Calculated properties

Within GGA-PBEsol, orthorhombic PtGe (+1.5% (100) biaxial strain) is found to have a volume per atom of 16.4 Å^3/atom. When unstrained PtGe (Pnma) is measured, the volume is 16.08 Å³/atom (diffraction). copper oxide (Cu$_{2}$O) (space group Pn$\bar{3}$m) was studied in DFT-LDA, where its volume per atom equals 12.2 Å^3/atom. Experimentally, it has a volume of 12.97 Å³/atom (diffraction).